According to DFT-PBEsol, a nanosheet of MnFeSSe (-1.2% uniaxial strain in its plane, at right angles to a shortest lattice vector) (remark: doubtful) has a lattice constant a of 3.498 angstrom, a cell parameter along the b axis of 3.761 angstrom, a mean nearest-neighbour (NN) spacing of 2.221 angstrom, a geometric thickness (center to center of the outermost atoms) of 2.699 angstrom, a minimum first-shell distance around S of 2.172 angstrom and a longest S bond length in the first coordination shell of 2.200 angstrom. At the DFT (LDA) level, Ba3Sn2As4 in P21/c shows a lattice constant a of 7.965 angstrom, a cell parameter along the b axis of 19.57 angstrom, a c-axis lattice parameter of 7.864 angstrom, a density of 5.551 g/cm³, a mean nearest-neighbour (NN) spacing of 2.822 angstrom and an interaxial angle β in the conventional cell of 112.1 °. In experiments on it, a = 8.066, b = 19.861, c = 7.931 Å (X-ray diffraction, on the paper's own axes). According to DFT-PBE, ZrSn3S8 in R-3m has a lattice constant a of 7.470 angstrom, a c-axis lattice parameter of 18.25 angstrom, a density of 3.977 g/cm³ and a mean nearest-neighbour (NN) spacing of 2.600 angstrom. According to DFT-PBE, WCr3O8 in Pm (-1.5% biaxial strain in the (001) plane) has a lattice constant a of 4.752 angstrom, a cell parameter along the b axis of 2.897 angstrom, a c-axis lattice parameter of 9.649 angstrom, a density of 5.849 g/cm³, a mean nearest-neighbour (NN) spacing of 1.901 angstrom and a minimum first-shell distance around O of 1.844 angstrom. According to DFT-PBEsol, Li8PbO6 in R-3 (+0.8% uniaxial strain along [0001]) has a lattice constant a of 5.525 angstrom, a c-axis lattice parameter of 15.77 angstrom, a density of 4.286 g/cm³, a mean nearest-neighbour (NN) spacing of 1.931 angstrom, a minimum first-shell distance around O of 1.876 angstrom and a longest O bond length in the first coordination shell of 2.202 angstrom. As measured, unstrained Li8PbO6 (R-3) has a = 5.543, c = 15.63 Å (diffraction). According to DFT-r2SCAN, Ti4CN3 in Cmmm (+2% biaxial strain in the (001) plane) has a lattice constant a of 6.154 angstrom, a cell parameter along the b axis of 8.696 angstrom, a c-axis lattice parameter of 2.979 angstrom, a density of 5.115 g/cm³, a mean nearest-neighbour (NN) spacing of 2.138 angstrom and a minimum first-shell distance around Ti of 2.132 angstrom. According to DFT-PBE, ZrNiCu in P-62m (-1.5% uniaxial strain along [1-100]) has a lattice constant a of 6.687 angstrom, a c-axis lattice parameter of 3.480 angstrom, a density of 7.833 g/cm³, a mean nearest-neighbour (NN) spacing of 2.539 angstrom, a minimum first-shell distance around Zr of 2.676 angstrom and a longest Zr bond length in the first coordination shell of 2.948 angstrom. At the DFT-PBE level, Tm2Co2Hg in P4/mbm shows a lattice constant a of 7.037 angstrom and a c-axis lattice parameter of 3.849 angstrom.